## CaPbF6 in R-3
PET-MAD-S 1.6+D3(BJ) (machine-learned potential) results
atomic volume: 12.3 Å³ per atom

## C6H7BrO3 in P1, triclinic
r2SCAN+D3(BJ) results
atomic volume: 9.8 Å³ per atom

## ZrSiO4 in I41/amd, +2% biaxial strain in the (110) plane
hybrid DFT (HSE06) results
atomic volume: 11.1 Å³ per atom
lab value: unstrained ZrSiO4 (I41/amd): volume = 10.90 Å³/atom (diffraction)

## InN in P42/mnm
B3PW91 results
calculated E_g: 1.13 eV
lab value: InN (wurtzite, P63mc): band gap = 0.69 eV (298 K)

## H4ZnO2F2 in C2/m
PBE0-1/3 results
calculated E_g: 8.46 eV

## Y2SnC in P6_3/mmc, hexagonal, -2.4% [11-20] uniaxial strain
PET-OMat-S (machine-learned potential) results
atomic volume: 22.2 Å³ per atom

## HfZrTaSe6 in Cm, monoclinic, keeping the HfZrTaS6 lattice
rVV10 results
B_0: 77 GPa

## hexagonal Mn3Ge in P6_3/mmc, hexagonal, +0.75% [0001] uniaxial strain
DFT (PBEsol) results
calculated E_g: 0.00 eV
lab value: unstrained Mn3Ge (phase not stated): band gap = 0 eV (a metal, no gap)